Computed values

Sc$_{3}$CoAl$_{3}$Sn$_{2}$ (#157), Ga atom occupying an Al lattice site (GaAl), 1 in 9 by rev-vdW-DF2 -> density of states within about 0.4 eV of the Fermi energy 0.461 states/eV per atom
Nb$_{3}$Ru$_{4}$Cu (#139) by PBEsol -> softest optical mode frequency at q = 0 (negative if unstable) 80.61 cm^-1
Rh$_{4}$Pd (#71) by r²SCAN+D3(BJ) -> formation energy from the elements 0.05 eV atom⁻¹
HfNi$_{2}$As$_{2}$ (#164), neutral As vacancy (VAs), 30-atom cell by r2SCAN -> density of states within about 0.4 eV of the Fermi energy 0.610 states/eV per atom
La2FePdO6 (R-3), (11-20) surface, 11.3 Å film by r2SCAN (remark: not the ground state) -> avg. NN distance r$_{NN}$ 2.020 Å, film thickness (nucleus to nucleus) 10.59 Å, minimum interatomic distance 1.789 Å
BaNi2V2O8 (R-3) by PBEsol -> maximum local spin moment 1.363 μ_B; vs lab value: ordered moment = 1.55 μB (for Ni, at 8 K, by neutron diffraction, on a powder)
FeNi$_{5}$ (110) (#123), 10.4 Å film by HSEsol -> calculated bandgap 0.00 eV
FeIrGa (10$\bar{1}$0) (#189), 16.4 Å film by LDA (remark: doubtful: it includes the strain energy of another functional's geometry) -> surface energy per unit area 2.44 J m-2
ScHfZnIn (110) (#99), 4.5 Å film by PBEsol -> surface energy per unit area 1.47 J m-2
magnesium tetraboride (#62), Cl atom occupying a B lattice site (ClB) (5-fold site), 1 in 32 by r²SCAN-L -> calculated maximum bandgap in the neighbourhood of the Fermi energy 0.727 eV, calculated E$_{gap}$ (HOMO-LUMO) 0.727 eV
HgP$_{2}$ (100) (#33), 19.6 Å film by r2SCAN -> surface energy per unit area 0.38 J m-2
Zr$_{3}$Co$_{8}$Zn (#8) by r2SCAN -> density of states within about 0.4 eV of the Fermi energy 0.875 states/eV per atom, DOS spin polarization near E$_{F}$ -39.51 %, maximum local spin moment 1.546 μ_B
YClBr$_{2}$ (#12) by HSE12s -> calculated bandgap 5.14 eV
Pd$_{9}$CuBi$_{2}$ (#123), Sb atom occupying a Bi lattice site (SbBi), 1 in 4 by PBEsol -> substitution energy -0.62 eV
MgZn$_{2}$S$_{3}$ (100) (#36), 17.4 Å film by PBEsol+U -> calculated minimum direct energy gap 2.849 eV
SrScAs (100) (#129), 19.1 Å film by r²SCAN+D3(BJ)-ATM -> vacuum work function 3.18 eV
mitrofanovite Pt3Te4 (R-3m), Lu substituting for Pt (next to 6 Te), 1 in 21 by PBEsol (remark: doubtful) -> substitution energy -0.38 eV
La$_{2}$Sc (10$\bar{1}$0) (#155), 7.1 Å film by HSE12s+SOC -> calculated bandgap 0.00 eV
NbMo2Pt4Al4 (Cm) by r2SCAN (remark: doubtful: the average over energy may be far from the value at the Fermi level itself, and can even change the other way) -> density of states within about 0.4 eV of the Fermi energy 0.510 states/eV per atom
BaTl$_{2}$Cr$_{2}$O$_{8}$ (#166), neutral Ba self-interstitial (Ba$_{i}$), 26-atom cell by PBEsol+DMFT -> long-time d-shell moment in the paramagnet (maximum over sites) 0.930 μ_B, largest instantaneous d-shell magnetic moment 1.805 μ_B
Ga$_{3}$BN$_{2}$P$_{2}$ (#156), neutral N vacancy (VN) (next to 4 Ga), 32-atom cell, from the pure elements by PBEsol -> formation enthalpy 2.01 eV
Ni$_{9}$SiSb$_{2}$ (#123), neutral Sb vacancy (VSb), 48-atom cell, from the pure elements by r2SCAN -> formation enthalpy 1.81 eV
Sr2CeO4 (Pbam) by r2SCAN -> formation energy from the elements -3.34 eV atom⁻¹
HfV$_{2}$B$_{6}$ (10$\bar{1}$0) (#191), 4.6 Å film by r2SCAN -> vacuum work function 5.37 eV
Y$_{5}$HfN$_{6}$ (010) (#12), 15.2 Å film by optB88-vdW (remark: doubtful: it includes the strain energy of another functional's geometry) -> surface energy per unit area 2.31 J m-2
VCrFeSi (F-43m) by PBEsol -> density of states within about 0.2 eV of the Fermi energy 0.758 states/eV per atom, average electron speed at the Fermi level 2.027 10⁵ m/s, DOS spin polarization near E$_{F}$ -52.05 %, G$_{Hill}$ 124.4 GPa, isotropic Young's modulus in the Voigt–Reuss–Hill (VRH) scheme 320.4 GPa, C$_{11}$ 386.8 GPa
Zr$_{2}$GaN (#194) by r²SCAN+SOC -> density of states within about 0.4 eV of the Fermi energy 0.346 states/eV per atom
Hf$_{3}$Ti$_{4}$N$_{7}$ (#107), Zr atom occupying a Ti lattice site (ZrTi) (site 4 of 4), 12.5% Zr by r2SCAN -> density of states within about 0.4 eV of the Fermi energy 0.384 states/eV per atom
silver tricyanomethanide (#8), Se atom occupying a C lattice site (SeC) (site 3 of 3), 1 in 16 by AK13 -> calculated maximum bandgap in the neighbourhood of the Fermi energy 1.792 eV, calculated E$_{gap}$ (HOMO-LUMO) 1.085 eV
ScInAlN$_{3}$ (#156), neutral Al vacancy (VAl) (site 1 of 2), 36-atom cell by LDA (remark: doubtful: the moment doesn't fit the electron count, so bands are partly filled on this k-mesh) -> calculated maximum bandgap in the neighbourhood of the Fermi energy 0.935 eV, calculated E$_{gap}$ (HOMO-LUMO) 0.000 eV
Pb$_{4}$SnS$_{3}$Se$_{2}$ (#44) by PBEsol -> softest optical mode frequency at q = 0 (negative if unstable) -81.50 cm^-1
CaAuAgIn (110) (#216), 7.3 Å film by HSE06 -> calculated bandgap 0.00 eV